DFT results

TiCo2RuSi8 in Pmmm, no. 47 by DFT-r2SCAN -> density of states within about 0.4 eV of the Fermi level 0.342 states/eV per atom
PtNbCs4F12 in P-3m1, no. 164 by DFT-PBE -> density of states within about 0.4 eV of the Fermi level 0.341 states/eV per atom
Ge2SbGaTe5 in P3m1, P3m1 order with 40% unlike pairs by DFT (LDA) -> density of states within about 0.4 eV of the Fermi level 0.332 states/eV per atom, energy relative to the P3m1 order with 20% unlike pairs 3.064 meV/atom
WNbTa2O8 in Imm2, no. 44, under biaxial strain of +1.6% in the (001) plane by DFT-PBEsol -> density of states within about 0.4 eV of the Fermi level 0.399 states/eV per atom, energy relative to the unstrained cell 7.768 meV/atom, mean in-plane stress, positive in tension 6.856 GPa
ordered Zr0.5Hf0.5Mo2N3 in P-3m1, no. 164 by DFT-PBE -> density of states within about 0.4 eV of the Fermi level 0.365 states/eV per atom
high-temperature V3O5 in C2/c, -2% biaxial strain in the (001) plane by DFT-PBEsol -> density of states within about 0.4 eV of the Fermi level 0.664 states/eV per atom, spin polarisation near the Fermi level 66.81 %, largest spin moment on one atom 1.518 μB, mean in-plane stress, positive in tension -4.939 GPa; vs observed: unstrained V3O5 (P2/c): ordered moment 0.67 μB (for V, 1.5 K, neutron powder diffraction)
HgCs2GeBr6 in P4/mmm, no. 123 by DFT (LDA) -> density of states within about 0.4 eV of the Fermi level 0.072 states/eV per atom
MoCr2O9 in P4/mmm, no. 123, external pressure of 10 GPa by DFT-PBEsol (remark: doubtful) -> density of states within about 0.4 eV of the Fermi level 0.454 states/eV per atom
AlGa5N5P in P3m1, no. 156, shear strain of +2.25% between the [1-100] and [11-20] directions by DFT-PBEsol -> density of states within about 0.4 eV of the Fermi level 0.051 states/eV per atom, energy relative to the unstrained cell 1.803 meV/atom, shear stress 2.076 GPa
W2MoReSe8 in Pmm2 by GFN1-xTB (tight binding) (remark: doubtful: it relaxed to a cell whose proportions differ from the given one's by over 8%) -> density of states within about 0.4 eV of the Fermi level 0.245 states/eV per atom, shear modulus (Hill average) 27.14 GPa, Young's modulus (Hill average) 68.14 GPa, Poisson's ratio (Hill average) 0.256
Ga6PNAs4 in Pmm2, no. 25 by DFT-PBEsol -> density of states within about 0.4 eV of the Fermi level 0.037 states/eV per atom
CaAgO2 in Cmme by DFT-PBE -> density of states within about 0.4 eV of the Fermi level 0.214 states/eV per atom
VMnO4 in Pmn2_1, no. 31 by DFT-r2SCAN -> density of states within about 0.4 eV of the Fermi level 0.228 states/eV per atom, spin polarisation near the Fermi level 99.86 %, largest spin moment on one atom 2.930 μB
WTa2C3 in C2/m, no. 12, under biaxial strain of +1% in the (001) plane, other dimensions fixed by DFT-PBEsol -> density of states within about 0.4 eV of the Fermi level 0.370 states/eV per atom, energy relative to the unstrained cell 5.499 meV/atom, mean in-plane stress, positive in tension 8.054 GPa
W3TaS6Te2 in P3m1, no. 156, uniaxial strain ∥ [1-100]: +0.75% by DFT-r2SCAN (remark: doubtful) -> density of states within about 0.4 eV of the Fermi level 0.225 states/eV per atom
Ir4InCuO8 in F-43m, no. 216 by DFT (LDA) -> density of states within about 0.4 eV of the Fermi level 0.329 states/eV per atom
GeSiCSn in P3m1, no. 156 by DFT-r2SCAN -> density of states within about 0.4 eV of the Fermi level 0.154 states/eV per atom
dimolybdenum carbide (Mo2C) in Fd-3m, no. 227, at the lattice parameters of Ti2C by WC -> density of states within about 0.4 eV of the Fermi level 0.606 states/eV per atom
MoTiN in F222, no. 22 by DFT-PBE (remark: doubtful: the average over energy may be far from the value at the Fermi level itself, and can even change the other way) -> density of states within about 0.4 eV of the Fermi level 0.624 states/eV per atom
WZrS2Se2 in Pm, no. 6 by DFT-PBEsol -> density of states within about 0.4 eV of the Fermi level 0.247 states/eV per atom
Ni in Fm-3m, no spin by DFT-PBEsol (remark: doubtful: the average over energy may be far from the value at the Fermi level itself, and can even change the other way) -> density of states within about 0.4 eV of the Fermi level 2.186 states/eV per atom
CuAl2-type chromium diantimonide, magnetic moments reversed on every other (100) plane by DFT-PBEsol -> density of states within about 0.4 eV of the Fermi level 0.800 states/eV per atom, largest spin moment on one atom 1.571 μB, energy relative to the ferromagnetic start 48.35 meV per Cr atom; vs observed: CrSb2 (marcasite, Pnnm): ordered moment 1.94 μB (for Cr, neutron diffraction)
CrLaGe3 in P6_3/mmc, no. 194, magnetic moments reversed on every other (10-10) plane by DFT-PBE -> density of states within about 0.4 eV of the Fermi level 0.409 states/eV per atom, largest spin moment on one atom 1.537 μB, energy relative to the ferromagnetic start 0.52 meV per Cr atom; vs observed: CrLaGe3 (hexagonal perovskite, P63/mmc): ordered moment 1.4 μB (for Cr, 5 K, neutron powder diffraction)
Al5W in P6_322, no. 182, uniaxial ε_[0001] = +1.6%, ε⊥ = 0 by DFT (LDA) -> density of states within about 0.4 eV of the Fermi level 0.184 states/eV per atom, energy relative to the unstrained cell 3.481 meV/atom, uniaxial stress, positive in tension 4.567 GPa
ordered Sn0.25Si1.25Ge0.5C in P3m1, no. 156, uniaxial strain ∥ [1-100]: +2.4% by DFT-r2SCAN -> density of states within about 0.4 eV of the Fermi level 0.136 states/eV per atom
W3NbSe8 in Imm2, no. 44 by GFN1-xTB (tight binding) -> density of states within about 0.4 eV of the Fermi level 0.303 states/eV per atom
HfZrMoN3 in P3m1, +1.2% biaxial strain in the (0001) plane by DFT (LDA) -> density of states within about 0.4 eV of the Fermi level 0.422 states/eV per atom, energy relative to the unstrained cell 5.009 meV/atom, mean in-plane stress, positive in tension 6.391 GPa
SnFe5N6 in C2/m, no. 12 by DFT-PBEsol -> density of states within about 0.4 eV of the Fermi level 0.899 states/eV per atom, spin polarisation near the Fermi level -56.14 %, largest spin moment on one atom 2.974 μB
BiAgLi2 in Pm-3m, no. 221 by vdW-DF-C09 (remark: doubtful) -> density of states within about 0.4 eV of the Fermi level 0.328 states/eV per atom
Ni6Pt5Mn in P4/mmm, no. 123, under biaxial strain of -2% in the (001) plane by DFT-r2SCAN -> density of states within about 0.4 eV of the Fermi level 0.949 states/eV per atom, spin polarisation near the Fermi level -52.78 %, largest spin moment on one atom 3.754 μB, energy relative to the unstrained cell 7.975 meV/atom, mean in-plane stress, positive in tension -4.843 GPa
WSTe in Pm, no. 6 by DFT-r2SCAN -> density of states within about 0.4 eV of the Fermi level 0.245 states/eV per atom
Fe2Si5 in P4/mmm, no. 123, under biaxial strain of +3% in the (001) plane, other dimensions fixed by DFT-PBE (remark: doubtful: the differences between the cells may be largely numerical noise or rounding) -> density of states within about 0.4 eV of the Fermi level 0.463 states/eV per atom